According to r2SCAN-L, β-Ga2Se3 (space group Cc) has a V/N of 25 Å³ per atom. Experimentally, it has a volume of 24.56 Å³/atom (diffraction).
At the B3LYP level, orthorhombic caesium tetrachlorocuprate (space group Pnma) shows a calculated band gap of 2.8 eV.
According to r2SCAN+D4, trigonal SrBi2O6 (space group P-31m) has a formation energy per atom of -1.5 eV atom⁻¹.
According to PBE0, layered lithium cobalt dioxide (space group R-3m) has a unit-cell parameter a of 2.797 angstrom and a unit-cell parameter c of 14.002 angstrom. In the lab, it shows a = 2.817, c = 14.045 Å (layered rhombohedral).